| crystal | space group | method | bulk modulus [GPa] | experimental value |
|---|---|---|---|---|
| CrN | No. 139 | BEEF-vdW | 240 | CrN (Pnma): bulk modulus 262 GPa (powder, 295 K, synchrotron XRD in a diamond-anvil cell) |